According to HSE, the (1 0 1) surface of tetragonal Br4Cl2SeTl2 (I4/m) (11.6 Å film) has a theoretical band-gap energy of 2.67 eV.
According to HSE06+D3(BJ), triclinic Nb3Se4Te2 (P1) has a theoretical band-gap energy of 0.00 eV.
According to HSE, a thin (110)-oriented layer of AsCa2PSn2 (about 12 Å thick) has a theoretical band-gap energy of 0.00 eV.
According to HSE, the (001) surface of HfZr2Cr2N5 (C2/m) (9.8 Å film) has a theoretical band-gap energy of 0.00 eV.
According to DFT-LDA, trigonal Cd2S3SeZn2 (P3m1) has a theoretical band-gap energy of 0.93 eV.
At the DFT-LDA level, tetragonal SSe4Zn5 (I-4) shows a theoretical band-gap energy of 1.53 eV. Experimentally, ZnS0.2Se0.8 (P63mc) has a band gap of 2.84 eV (nanostructure, UV-vis absorption edge).
At the TM level, Ti5S4 (I4/m) shows a theoretical band-gap energy of 0.00 eV.
At the GGA-PBEsol level, monoclinic cobalt titanium rhodium selenide CoTiRhSe4 (Cm) shows a theoretical band-gap energy of 0.00 eV.